Fe₂Co₃Pt₄ (001) (C2/m), film thickness 7.5 Å
functional: r²SCAN
surface energy: 2.23 J/m²

La₅FeAg₂, slab model of the (010) surface, thickness t ≈ 12 Å (ordered-cell indices)
functional: HSE12s
density of states within about 0.2 eV of the Fermi level: 0.761 states/eV per atom

MgIn₃Ga₂O₈ (Imm2)
functional: r²SCAN+D3(BJ)
remark: doubtful: it includes the strain energy of another functional's geometry
energy of formation: -2.02 eV per atom

Ac₂FeN₃ (Immm)
functional: r²SCAN+rVV10
largest spin moment on one atom: 2.481 μB

Ti2TaRu6Al3 (P-3m1), neutral Al vacancy (site 1 of 2), 36-atom cell
functional: HSE
density of states within about 0.4 eV of the Fermi level: 0.488 states/eV per atom

La₂HFCl₄ (C2/m)
functional: r²SCAN
remark: doubtful
hole mass (harmonic mean over directions): 4.022 m_e

HfTiMoNi (P4mm)
functional: optPBE-vdW
density of states within about 0.4 eV of the Fermi level: 0.882 states/eV per atom

Ca6Pd2Ge (P-62m)
functional: BEEF-vdW
remark: doubtful: it includes the strain energy of another functional's geometry
energy of formation: -0.51 eV per atom

TaMo2CN2 (P-6m2), (11-20) surface, 8.7 Å film
functional: GAM
work function: 4.28 eV

Sr2MgAg (Fm-3m), Cd substituting for Mg, 1 in 8
functional: r²SCAN+SOC
substitution energy: -0.77 eV

WRh₃ (P6₃/mmc)
functional: PET-OMAD-S (machine-learned potential)
volume: 13.9 Å³ per atom
experiment: volume 14.00 Å³/atom (diffraction)

Y₃Sb₂S (P3̄m1)
functional: r²SCAN
energy of formation: -1.67 eV per atom

silver iron oxide (AgFeO₂), slab model of the (001) surface, approximately 10 Å thick, indexed in the ordered unit cell, with Na on the outermost Ag sites
functional: r²SCAN
density of states within about 0.2 eV of the Fermi level: 0.333 states/eV per atom
spin polarisation near the Fermi level: -8.18 %
largest spin moment on one atom: 4.014 μB

La₄HfAs₅ (100) (I4), film thickness 9.4 Å
functional: PET-OMat-S (machine-learned potential)
surface energy: 0.81 J/m²

aluminium orthovanadate (AlVO₄) (F4̄3m)
functional: r²SCAN
lattice constant a: 7.950 Å

YPt₂Si (100) (Pnma), film thickness 3.6 Å
functional: HSE
remark: doubtful: it includes the strain energy of another functional's geometry
surface energy: 1.74 J/m²

FeCo₈Ni₃ (101̄0) (P3̄1m), film thickness 7.4 Å
functional: r²SCAN
net moment: 1.66 μB per atom

Y₃Ag₂Al₇ (R3̄m), Zr_Y defect (20-fold site), 8.33% Zr doping
functional: GGA-PBEsol
density of states within about 0.4 eV of the Fermi level: 0.364 states/eV per atom

SrGeN2 (I-42d), (110) surface, 4.0 Å film
functional: HSE
calculated smallest direct gap: 2.506 eV

L11 PtCu (R-3m)
functional: HSE
density of states within about 0.4 eV of the Fermi level: 0.342 states/eV per atom

ZrSn₄S₁₀, Cl_S defect (site 2 of 5) in a sheet, site fraction 1/20
functional: optB88-vdW
remark: doubtful: it includes the strain energy of another functional's geometry
substitution energy: -0.91 eV

Sr₄N₂BrI (R3̄m), C_N defect, site fraction 1/8
functional: r²SCAN
substitution energy: 3.53 eV

In₄S₅Br, nanosheet, middle pair
functional: r²SCAN
remark: doubtful
ionization potential: 4.59 eV

SrZrSe3 (Pnma), (010) surface, 7.9 Å film
functional: DFT-LDA
remark: doubtful: it includes the strain energy of another functional's geometry
surface energy: 0.68 J/m²